* HfSeH$_{2}$ in I4mm: DFT (r2SCAN) atomic volume 12.8 Å³/atom
* intermetallic HfFe$_{5}$ in F$\bar{4}$3m, at 7.5 GPa: PET-OMat-S (machine-learned potential) atomic volume 12.3 Å³/atom
* C54-TiSi$_{2}$, +1.6% biaxial strain in the (100) plane: DFT (r2SCAN) atomic volume 14.3 Å³/atom [measured: unstrained TiSi2 (Fddd): volume 14.14 Å³/atom (diffraction)]
* intermetallic Ni$_{2}$CuIn in P4/mmm: DFT (r2SCAN) atomic volume 12.9 Å³/atom
* Cs$_{2}$RbTlCl$_{4}$ (cesium rubidium thallium chloride) in I4/mmm, +2% uniaxial strain along [001]: r2SCAN+D3(BJ)-ATM atomic volume 38.9 Å³/atom
* Ag$_{2}$CdVTe$_{4}$ (silver cadmium vanadium telluride) in I$\bar{4}$2m, -1% uniaxial strain along [001]: HISS (remark: doubtful: it relaxed to a cell whose proportions differ from the given one's by over 8%) atomic volume 32.2 Å³/atom
* InAl$_{4}$NAs$_{4}$ in R3m: DFT (LDA) atomic volume 20.8 Å³/atom
* CsCl-type CaTe: DFT (r2SCAN) atomic volume 30.1 Å³/atom [measured: CaTe (Fm-3m): volume 31.93 Å³/atom (diffraction)]
* FeIr2 in P-3m1: HISS (remark: doubtful) atomic volume 13.8 Å³/atom
* BNbO4 in F-43m, +2% biaxial strain in the (001) plane: DFT-PBEsol atomic volume 18.5 Å³/atom [measured: unstrained BNbO4 (I41/amd): volume 8.81 Å³/atom (diffraction)]
* intermetallic Nb$_{3}$W$_{2}$Mo in P2/m, +1.5% uniaxial strain along [001]: DFT-PBEsol atomic volume 16.5 Å³/atom
* intermetallic MnIr$_{2}$ in Cmmm, +3.6% uniaxial strain along [010]: r2SCAN+rVV10 atomic volume 14.0 Å³/atom
* Ti$_{2}$MoC$_{2}$ (titanium molybdenum carbide) in Cm: DFT (r2SCAN) atomic volume 11.6 Å³/atom
* intermetallic MnCuZn$_{6}$ in P4/mmm: hybrid DFT (HSE06) atomic volume 14.4 Å³/atom
* TlCdFCl$_{2}$ in P2$_{1}$/m: rVV10 atomic volume 24.7 Å³/atom
* TiPtSi (titanium platinum silicide) in F$\bar{4}$3m: LAK atomic volume 17.2 Å³/atom
* LaO8ScTa2 in C2, #5: MACE-MPA-0 (machine-learned potential) atomic volume 12.8 Å³/atom
* HfSi$_{2}$S$_{6}$ in P$\bar{3}$1m: r2SCAN+rVV10 atomic volume 20.1 Å³/atom
* Ag$_{2}$SnF$_{6}$ (silver tin fluoride) in P$\bar{3}$1m: DFT-PBEsol atomic volume 15.3 Å³/atom
* ScZr3 in P4/mmm: DFT-PBEsol atomic volume 22.5 Å³/atom
* ordered AgInSe$_{0.5}$S$_{1.5}$ in C2: HSE12 atomic volume 25.5 Å³/atom
* CaMgAu2Ga in F222: PET-OMat-S (machine-learned potential) atomic volume 21.8 Å³/atom
* Na$_{2}$N$_{2}$Cl in C2/m: DFT-PBEsol atomic volume 16.7 Å³/atom
* HfVInN (hafnium vanadium indium nitride) in P$\bar{3}$m1: hybrid DFT (HSE06) atomic volume 15.0 Å³/atom
* intermetallic SrIrCd$_{2}$ in Cm: hybrid DFT (HSE06) atomic volume 26.0 Å³/atom
* TiSi$_{2}$C$_{3}$ in P3m1: DFT-PBEsol atomic volume 11.2 Å³/atom
* CaCuSi3 in I4mm: PET-MAD-S 1.6 (machine-learned potential) atomic volume 16.8 Å³/atom
* Au$_{2}$CuSbS$_{4}$ in I$\bar{4}$2m: hybrid DFT (HSE06) atomic volume 22.3 Å³/atom
* Zn2Si2PAs3 in C2: r2SCAN+D4 atomic volume 20.6 Å³/atom
* In4GaP4Sb in Imm2, at 1.5 GPa: DFT (r2SCAN) atomic volume 25.7 Å³/atom
* Ta$_{3}$V$_{3}$CN$_{2}$ in P3m1: DFT-PBEsol atomic volume 11.9 Å³/atom
* Na$_{2}$PbGeTe$_{4}$ in I$\bar{4}$2m: DFT-PBEsol atomic volume 29.7 Å³/atom